PBEsol predicts that Hf2TiC3 [P-3m1] has a volume of 11.5 Å3/atom.
PBEsol gives NiCuAl₂ [P4/mmm] a volume of 12.3 Å3/atom.
PBE predicts that SnGeSiN4 [P21/m] has a volume of 13.3 Å3/atom.
PET-OMat-S (machine-learned potential) gives Ti2CN [P4/mmm] a volume of 9.9 Å3/atom.
PBEsol predicts that marcasite-type NiAs₂ has a volume of 16.0 Å3/atom. Experimentally, it has a volume of 16.29 Å³/atom (diffraction).
PBE predicts that MgSiO3 [C2/m] has a volume of 10.4 Å3/atom. In experiments on MgSiO3 (Pbca), the volume is 10.42 Å³/atom (diffraction).
PBE gives galena (PbS) a volume of 27.1 Å3/atom. Experiment gives it a volume of 26.15 Å³/atom (diffraction).
SevenNet-0 (machine-learned potential) gives MnRh [Pm-3m] a volume of 14.1 Å3/atom. Experiment gives it a volume of 14.20 Å³/atom (diffraction).